DFT results

| formula | space group | system | theory | remark | result | measured |
|---|---|---|---|---|---|---|
| KNbO3 | Amm2 | -1.6% biaxial strain in the (010) plane | PET-OMat-S+D3(BJ) (machine-learned potential) | - | strain energy per atom 6.749 meV atom⁻¹; ⟨σ∥⟩ (tension positive) -5.188 GPa | - |
| chalcopyrite CuAlS2 | I-42d | - | r2SCAN meta-GGA | - | lowest zone-centre optic mode frequency (negative when imaginary) 82.29 cm-1; average high-frequency dielectric constant 5.996; direction-averaged n(0) 2.449; linear birefringence (e-ray index minus o-ray index) -0.021 | refractive index 2.4 (chalcopyrite) |
| CdSiCl6 | R-3, no. 148 | - | DFT (PBEsol) | - | volume per atom 22 Å³/atom | - |
| CdZn2S3 | I-4m2 | +1.5% biaxial strain in the (001) plane | DSH | - | calculated Eg (direct) 3.229 eV | - |
| Hf2ZrSSe5 | Cm, no. 8 | - | r2SCAN+D3(BJ) | - | volume per atom 25 Å³/atom | - |
| Zr2TiS3H3I3 | Cm, no. 8 | - | r2SCAN+D3(BJ) | - | hole effective mass (harmonic mean over directions) 1.173 mₑ | - |
| MnFe7 | Fm-3m, no. 225 | - | DFT-LDA | - | magnetic moment per atom 0.0 μ_B/atom | - |
| hexagonal MnCoGe | P63/mmc | - | DFT (PBEsol) | - | lowest zone-centre optic mode frequency (negative when imaginary) 98.76 cm-1 | - |
| MnCo2Al | Fm-3m | +1.6% biaxial strain in the (001) plane | WC | - | magnetic moment per atom 1.0 μ_B/atom | unstrained MnCo2Al (Fm-3m): saturation moment per atom 0.99 μB (polycrystal, 5 K, SQUID magnetometry) |
| CsRbThBaS4 | P2/m, no. 10 | on the lattice of CsRbThPbS4 | DFT (PBEsol) | without LO-TO splitting | highest Γ-point phonon frequency 290 cm-1 | - |
| Ta2W2Cu | I4/mmm, no. 139 | - | r2SCAN meta-GGA | - | lattice parameter a 3.206 angstrom; unit-cell parameter c 15.50 angstrom; calculated density 16.54 g/cm³; nearest-neighbor distance averaged over all atoms 2.718 angstrom | - |
| NaCdP | P-6m2, no. 187 | - | PET-OMat-S (machine-learned potential) | - | volume per atom 25 Å³/atom | - |
| Al5C3N | P63mc, no. 186 | - | vdW-DF3-opt2 | - | volume per atom 11 Å³/atom | volume 11.22 Å³/atom (diffraction) |
| Ag2Al2Se3S | C2, no. 5 | - | r2SCAN meta-GGA | - | volume per atom 24 Å³/atom | - |
| FeSb2 (iron diantimonide) | Pnnm, no. 58 | - | DFT-LDA | - | volume per atom 19 Å³/atom | volume 20.32 Å³/atom (diffraction) |
| TaVSi2P2 | P4mm | - | BEEF-vdW | - | volume per atom 14 Å³/atom | - |
| Ag5In | P-62m, no. 189 | - | DFT (PBEsol) | - | calculated band gap 0.0 eV | - |
| YAlWO6 | P312, no. 149 | - | PET-MAD-S 1.6 (machine-learned potential) | - | volume per atom 12 Å³/atom | - |
| Sr2Pd3 | Immm, no. 71 | - | DFT (PBEsol) | - | bulk modulus 71 GPa | - |
| Mg3GaN | Pm-3m, no. 221 | - | WC | - | N(E) within ~0.2 eV of EF 0.308 states/eV per atom | - |
| InGaSe2 | P3m1 | +3% shear strain between [11-20] and [0001] | RS-DDH | - | calculated band gap 1.4 eV | - |
| Sn3SbO4F3 | R3, no. 146 | - | WC | - | hole effective mass (harmonic mean over directions) 1.770 mₑ | - |
| SiGe4 | R3m | - | DFT (PBEsol) | without LO-TO splitting | highest Γ-point phonon frequency 395 cm-1 | - |
| AuMnSb | P4/nmm, no. 129 | - | PBEsol+DMFT | not the ground state | largest lasting magnetic moment of any d shell in the paramagnetic regime 3.327 Bohr magnetons; max. instantaneous d moment 3.498 Bohr magnetons | - |